Simulation summary

At the HSE level, a neutral vacant Ge site (Va_Ge) in tetragonal GeO4Ti [I4_1/a] (24-atom cell) (remark: doubtful) shows a calculated widest band gap in the vicinity of the Fermi level of 1.596 eV.
According to r²SCAN, monoclinic Mg3O8Zn5 [Cm] has a calculated widest band gap in the vicinity of the Fermi level of 2.086 eV and a calculated HOMO-LUMO energy gap ΔEHL of 2.086 eV.
According to HSE06@PBE, rhombohedral Cl3Cs2F3Tl2 [R3m] has a calculated widest band gap in the vicinity of the Fermi level of 3.217 eV and a calculated HOMO-LUMO energy gap ΔEHL of 3.217 eV.
According to PBE0@PBE, As on the Se site (As_Se) in orthorhombic MgSSeZn [Pmm2] (1 in 8) (remark: doubtful) has a calculated widest band gap in the vicinity of the Fermi level of 1.917 eV.
As measured, AlGa2N3 (alloy, P63mc) has a band gap of 4.09 eV (film, photoluminescence peak). According to PBEsol+D3, C on the N site (C_N) (site 4 of 6) in monoclinic AlGa2N3 [Cm] (5.56% C) (remark: doubtful: the moment doesn't fit the electron count, so bands are partly filled on this k-mesh) has a calculated widest band gap in the vicinity of the Fermi level of 2.063 eV and a calculated HOMO-LUMO energy gap ΔEHL of 0.000 eV.
According to HSE06+D3(BJ)-ATM, CdZn5O6 [P3m1] has a calculated widest band gap in the vicinity of the Fermi level of 1.692 eV and a calculated HOMO-LUMO energy gap ΔEHL of 1.692 eV.
As measured, HfTiO4 (orthorhombic, Pbcn) has an optical gap of 3.42 eV (film, as deposited, indirect allowed transition, XPS Hf:Ti 0.48:0.52, optical absorption). According to GGA-PBEsol, a neutral vacant Hf site (Va_Hf) in orthorhombic HfTiO4 (hafnium titanate) [P2_12_12] (24-atom cell) has a calculated widest band gap in the vicinity of the Fermi level of 2.533 eV and a calculated HOMO-LUMO energy gap ΔEHL of 0.000 eV.
At the MS2 level, Bi substituting for Si (site 3 of 3) in Si3Ge3N8 [Pm] (1 in 6) (remark: doubtful) shows a calculated widest band gap in the vicinity of the Fermi level of 1.033 eV.
At the LDA level, As on the Te site (As_Te) in cubic K4SnTe4 [P-43m] (12.5% As) shows a calculated widest band gap in the vicinity of the Fermi level of 0.317 eV and a calculated HOMO-LUMO energy gap ΔEHL of 0.000 eV.
At the HSE06@PBE level, a neutral In-on-Al antisite in InB5Al2N8 [I-4m2] (32-atom cell) shows a calculated widest band gap in the vicinity of the Fermi level of 4.005 eV and a calculated HOMO-LUMO energy gap ΔEHL of 4.005 eV.
At the PBE+D3 level, Sb on the Sn site (Sb_Sn) in monoclinic O6Si2Sn [C2] (1 in 4) shows a calculated widest band gap in the vicinity of the Fermi level of 1.568 eV and a calculated HOMO-LUMO energy gap ΔEHL of 0.749 eV.
According to GGA-PBEsol, H on the O site (H_O) (site 1 of 2) in orthorhombic Mg2O3Zn [Immm] (1 in 15) has a calculated widest band gap in the vicinity of the Fermi level of 3.206 eV and a calculated HOMO-LUMO energy gap ΔEHL of 0.000 eV.
According to r2SCAN+D3(BJ), S on the Se site (S_Se) (site 8 of 8) in triclinic Cd5Hg2Se8Zn [P1] (1 in 16) has a calculated widest band gap in the vicinity of the Fermi level of 0.649 eV and a calculated HOMO-LUMO energy gap ΔEHL of 0.649 eV.
According to PBE+D3(BJ), a neutral vacant N site (Va_N) (site 2 of 4) in monoclinic Ge3N8Sn3 [C2] (28-atom cell) has a calculated widest band gap in the vicinity of the Fermi level of 0.573 eV and a calculated HOMO-LUMO energy gap ΔEHL of 0.000 eV.
At the rev-vdW-DF2 level, Nb on the Mo site (Nb_Mo) (site 2 of 2) in monoclinic Mo3S8W [Cm] (1 in 6) shows a calculated widest band gap in the vicinity of the Fermi level of 0.432 eV and a calculated HOMO-LUMO energy gap ΔEHL of 0.000 eV.
At the GGA-PBE level, a neutral vacant Ga site (Va_Ga) (site 1 of 5) in monoclinic AlGa5N6 [Cm] (24-atom cell) shows a calculated widest band gap in the vicinity of the Fermi level of 0.964 eV and a calculated HOMO-LUMO energy gap ΔEHL of 0.057 eV.
According to GGA-PBE, Ga on the Ge site (Ga_Ge) in tetragonal GeS4Si [I-4] (1 in 5) (remark: doubtful: the moment doesn't fit the electron count, so bands are partly filled on this k-mesh) has a calculated widest band gap in the vicinity of the Fermi level of 2.312 eV and a calculated HOMO-LUMO energy gap ΔEHL of 0.000 eV.
According to r²SCAN, a neutral vacant Bi site (Va_Bi) in rhombohedral BFO (40-atom cell) has a calculated widest band gap in the vicinity of the Fermi level of 0.518 eV and a calculated HOMO-LUMO energy gap ΔEHL of 0.000 eV.
In experiments on Mg0.5Zn0.5O (alloy), the band gap is 4.5 eV (film, metastable solid solution). According to PBE0@PBE, N on the O site (N_O) (site 5 of 6) in monoclinic MgO2Zn [Cm] (8.33% N) (remark: doubtful) has a calculated widest band gap in the vicinity of the Fermi level of 2.569 eV.
At the PBE0+D3(BJ)-ATM level, Bi2GaAlO6 [R3] shows a calculated widest band gap in the vicinity of the Fermi level of 4.762 eV and a calculated HOMO-LUMO energy gap ΔEHL of 4.762 eV.
When undoped HfS2 (P-3m1) is measured, the band gap is 2.02 eV (300 K, transmittance and thermoreflectance). At the HSE level, Lu on the Hf site (Lu_Hf) in CdI2-type hafnium disulphide (under +3% of biaxial strain in the (0001) plane, 1 in 9) shows a calculated widest band gap in the vicinity of the Fermi level of 1.401 eV, a calculated HOMO-LUMO energy gap ΔEHL of 0.000 eV and a largest local magnetic moment (spin contribution) of 0.054 μ_B.
At the HSE03 level, a neutral Sc vacancy (site 1 of 2) in YSc4N5 [C2/m] (30-atom cell) (remark: doubtful: the moment doesn't fit the electron count, so bands are partly filled on this k-mesh) shows a calculated widest band gap in the vicinity of the Fermi level of 0.895 eV, a calculated HOMO-LUMO energy gap ΔEHL of 0.000 eV, a total spin moment ms of the cell of 2.25 μ_B and a largest local magnetic moment (spin contribution) of 0.415 μ_B.
At the GGA-PBEsol level, a neutral vacant O site (Va_O) (site 1 of 2) in rhombohedral AlGaIn2O6 [R3] (40-atom cell) shows a calculated widest band gap in the vicinity of the Fermi level of 1.490 eV and a calculated HOMO-LUMO energy gap ΔEHL of 1.490 eV.
At the rSCAN level, rhombohedral Si7Sn3 [R3m] shows a calculated widest band gap in the vicinity of the Fermi level of 0.330 eV and a calculated HOMO-LUMO energy gap ΔEHL of 0.330 eV.